DFT results

PbInNpCl₆ (space group P-31c) | r2SCAN+rVV10 | local magnetic moment on Np 3.69 μB
Ce₃PuO₈ (space group Cmmm) | r2SCAN+U | local magnetic moment on Pu 3.63 μB
CoMnV4O12 (space group P1) | r2SCAN+U | local magnetic moment on Co 2.60 μB | local magnetic moment on Mn 4.10 μB
Na₃WF₈ (space group C2/c) | r2SCAN+U | local magnetic moment on W 0.50 μB
ilmenite-type ZnMnO₃ | r2SCAN+U | local magnetic moment on Mn 2.65 μB
Sr₂ScPuO₆ (space group P2₁/c) | r²SCAN | local magnetic moment on Pu 2.72 μB
Ti₄MnCo₃ (space group P4/mmm) | r²SCAN | local magnetic moment on Mn 0.11 μB
CeIr3Si2 (space group Imma) | r²SCAN | local magnetic moment on Ce 0.85 μB
LaY₂MgCo (space group P4/mmm) | r²SCAN | local magnetic moment on Mg 0.08 μB | local magnetic moment on Co 0.15 μB
Ni₂Pt₆Al (space group P4₂/mnm) | r²SCAN | local magnetic moment on Ni 0.91 μB
KSr₂PuBr₈ (space group P2/m) | r2SCAN+rVV10 | local magnetic moment on Pu 4.80 μB
Na₃CrPu₃S₈ (space group R-3m) | r²SCAN | local magnetic moment on Cr 2.88 μB | local magnetic moment on Pu 4.52 μB
CePdAl (space group P-62m) | r²SCAN | local magnetic moment on Ce 0.91 μB; vs observed: ordered moment 1.7 μB (for Ce, roughly, on the two thirds of the atoms that order, at a low temperature, by neutron diffraction)
VMn5Ru6 (space group Cmmm) | r²SCAN | local magnetic moment on V 0.37 μB
CoRuTe₄ (space group P2₁/c) | r²SCAN | local magnetic moment on Co 1.18 μB | local magnetic moment on Ru -0.06 μB
WNi₄Pd (space group F-43m) | r²SCAN | local magnetic moment on Ni 0.24 μB